Calculations on tetragonal AlGaIn2P4 (P-4m2, no. 115) (+1% biaxial strain in the (001) plane, other dimensions held) with HSE06@PBE yield a computed smallest direct gap of 1.928 eV.
With PET-OMat-S (machine-learned potential), we obtain for trigonal Sn3Ag2Au3Pd4 (P-3m1, no. 164) a bulk modulus of 106 GPa.
Calculations on TaMoN2 (P3m1) (-1% uniaxial strain along [0001]) with PBEsol yield a volume of 10 Å³ per atom.
Calculations on monoclinic InB2N3 (C2/m, no. 12) with PBEsol (remark: doubtful) yield a lattice constant a of 14.23 Å and a lattice constant c of 8.802 Å.
Calculations on orthorhombic Sn3Ti2O10 (Cmmm, no. 65) (+4.5% shear strain between [001] and [010]) with CHGNet 0.3.0 (machine-learned potential) yield an energy relative to the unstrained cell of 4.292 meV/atom and a shear stress of 2.625 GPa.
Calculations on monoclinic Sn7SSe3Te3 (Cm, no. 8) with r²SCAN yield a density of 5.907 g/cm³, a mean distance to the nearest neighbour of 2.850 Å, a lattice constant a of 14.08 Å, a lattice constant b of 6.192 Å, a lattice constant c of 9.700 Å and a β of the conventional cell of 99.83 °.
As measured, NbN (P63/mmc) has a volume of 10.55 Å³/atom (diffraction). With PET-MAD-S 1.6 (machine-learned potential), we obtain for δ′-NbN (P6_3/mmc, no. 194) a volume of 11 Å³ per atom.
Calculations on orthorhombic MoW3Se8 (Pmm2, no. 25) with PBE+D3(BJ) yield a computed smallest direct gap of 1.050 eV.
As measured, Na2SO4 (Fddd) has a formation enthalpy of -1388 kJ/mol (α, rhombic, 298 K). With PBE+D3(BJ), we obtain for thenardite (Na2SO4) (Fddd) a formation energy of -1.9 eV per atom.
Calculations on tetragonal AlPS4 (P-42c, no. 112) (+3% biaxial strain in the (001) plane) with LDA yield an energy relative to the unstrained cell of 7.220 meV/atom and a mean in-plane stress, positive in tension of 1.778 GPa.
Calculations on monoclinic ScLaBr4Cl2 (Pm, no. 6) (-1.5% uniaxial strain along [001]) with PBEsol yield a computed smallest direct gap of 2.349 eV.
Calculations on hexagonal AlB2As3 (P-6m2, no. 187) with LDA yield a volume of 17 Å³ per atom.